Co<sub>5</sub>Al<sub>2</sub> [#166] by PBEsol → DOS near E<sub>F</sub> (about ±0.2 eV) 1.281 states/eV per atom, spin polarisation of the electronic states near the Fermi level -71.20 %, largest atomic spin magnetic moment 1.619 Bohr magnetons
Li<sub>2</sub>Nb<sub>2</sub>Se<sub>3</sub>S [#156] by PBEsol+DMFT → calculated energy gap 0.7 eV
HgBr<sub>2</sub> [#36], at a pressure of 4.5 GPa by SevenNet-l3i5+D3(BJ) (machine-learned potential) → lowest ω<sub>opt</sub>(Γ) (< 0 if imaginary) 27.72 cm^-1
CsCl-type RuGa by GW (G₀W₀@PBEsol) → calculated energy gap 0.0 eV
AsS<sub>2</sub> [#164] by OFR2 → atomic volume 20 Å³ per atom
rock salt HgO, at a pressure of 4 GPa by MS2 → atomic volume 14 Å³ per atom [experiment: HgO (Imm2) at ambient pressure: volume 16.13 Å³/atom (diffraction)]
CoSe<sub>2</sub> [#12] by HISS → DOS near E<sub>F</sub> (about ±0.2 eV) 0.143 states/eV per atom
HgInSbSe [#160] by SevenNet-l3i5 (machine-learned potential) → bulk modulus B<sub>0</sub> 39 GPa
TiO2(B) [C2/m], +1% uniaxial strain along [100] by rigid-ion Morse (force field) (remark: doubtful: it relaxed to a cell whose proportions differ from the given one's by over 8%) → atomic volume 12 Å³ per atom [experiment: unstrained TiO2 (P42/mnm): volume 10.38 Å³/atom (diffraction)]
Ca<sub>2</sub>ZnAsSb [#36] by PBEsol (remark: doubtful: the gap is so narrow that the bands may be inverted) → CBM effective mass 0.31 mₑ
GdAgO2 [R-3m] by HSE06 → largest atomic spin magnetic moment 6.839 Bohr magnetons
AgScSe4Ti [Imma, #74] by r2SCAN → atomic volume 24 Å³ per atom